DFT results

compound & space group & system & functional & remark & result & expt. \\
\hline
HfSn2S6 & R-3 & sheet, 1 layer & PBE+D3(BJ) & - & cleavage energy 0.33 J/m2 & - \\
gallium aluminum arsenide (Ga$_2$AlAs$_3$) & No. 44 & (100)-oriented surface, 10.2 Å film & DFT (PBE) & - & electron affinity 4.22 eV & - \\
matlockite (PbFCl) & P4/nmm & (100) surface, 4.1 Å film & PET-MAD-S 1.6 (machine-learned potential) & - & surface energy 0.26 J/m2 & - \\
gamma-InSe & No. 160 & - & r2SCAN+D3(BJ) & - & theoretical smallest direct gap 0.695 eV & smallest direct gap = 1.35 eV (rhombohedral) \\
Sn$_2$Ge$_3$Si$_3$ & No. 156 & neutral Si on the Ge site (next to 4 Sn), 32-atom cell & LAK & - & theoretical gap between filled and empty levels 0.158 eV & - \\
thallium selenide (TlSe) & No. 140 & - & DFT (LDA) & - & lattice constant a 7.829 Å; lattice constant c 6.888 Å & a = 8.04, c = 7.01 Å (TlSe type) \\
hafnium zirconium titanium nitride (Hf$_2$ZrTiN$_4$) & No. 65 & O-for-N substitution (next to 4 Hf, 1 Ti and 1 Zr), 12.5% O & DFT (PBEsol) & - & lattice constant a 6.284 Å; lattice constant b 8.902 Å; lattice constant c 3.142 Å; mean distance from the doped site to its 6 nearest neighbours 2.287 Å; change in volume per atom 0.122 % & - \\
Pb2SSe & P4/nmm & (100) surface, 4.2 Å film & DFT (LDA) & - & electron affinity 3.60 eV & - \\
Mg2SnGeO6 & R3 & Bi substituting for Ge, 1 in 4 & DFT (PBEsol) & - & substitution energy 3.52 eV & - \\
Ge$_2$N$_2$O & No. 36 & (010)-oriented surface, 5.8 Å film & DFT (PBEsol) & - & surface energy 1.62 J/m2 & - \\
gallium aluminum antimonide (GaAlSb$_2$) & No. 8 & - & MACE-MPA-0 (machine-learned potential) & - & volume 24.0 Å³/atom & - \\
In3GaSe3S & P3m1 & Sb substituting for Se (site 1 of 3), 1 in 12 & PBE+D3 & doubtful & net spin moment of the cell 0.334 μB; largest spin moment on one atom 0.166 μB & - \\
Si2GeN4 & P21/m & Se substituting for N (site 3 of 4), 1 in 16 & PBE+D3(BJ) & doubtful: it includes the strain energy of another functional's geometry & substitution energy 4.41 eV & - \\
CoAsP & No. 4 & (100)-oriented surface, 10.4 Å film & PET-OMat-S (machine-learned potential) & - & surface energy 0.85 J/m2 & - \\
Pt3Sn & R-3m & - & DFT (PBEsol) & - & lattice constant a 5.665 Å; lattice constant c 6.941 Å; density 18.18 g/cm³; mean distance to the nearest neighbour 2.833 Å; mean distance from Sn to its 12 nearest neighbours 2.833 Å & - \\
CsAs$_4$F$_{13}$ & No. 82 & - & DFT (PBEsol) & - & lattice constant a 9.571 Å; lattice constant c 6.692 Å & a = 9.568, c = 6.726 Å (200 K, diffraction) \\
SnGeSi & No. 8 & (010)-oriented surface, 6.2 Å film, hydrogen-capped & rVV10 & - & electron affinity 3.48 eV & - \\
CoNiSi4 & P4/mmm & neutral Si-on-Co antisite, under -1% of biaxial strain in the (001) plane, 24-atom cell, from the pure elements & DFT (LDA) & doubtful: it includes the strain energy of another functional's geometry & formation energy 3.62 eV & - \\
BiSbS$_3$ & No. 160 & nanosheet, 1 layer & PET-OMat-S+D3(BJ) (machine-learned potential) & - & cleavage energy 0.32 J/m2 & - \\
Ni-Zn-Al compound NiZnAl$_4$ & No. 97 & Cd-for-Zn substitution, 1 in 4 & optB88-vdW & doubtful: it includes the strain energy of another functional's geometry & substitution energy 1.31 eV & - \\
Nb3Te4 & P63/m & - & DFT (PBEsol) & - & formation energy -0.47 eV/atom & - \\
Zn3O2S & Imm2 & (100) surface, 7.0 Å film & HSE06@PBE & - & theoretical band gap 3.23 eV & - \\
rhombohedral CrCl3 & R-3 & sheet, 2 layers & rev-vdW-DF2 & - & electron affinity 5.04 eV & - \\
AlIn$_2$GaPAs$_3$ & No. 6 & - & DFT (r2SCAN) & doubtful: it includes the strain energy of another functional's geometry & energy of mixing from In3GaPAs3 and Al3GaPAs3 in the Pm structure 6.124 meV/atom & - \\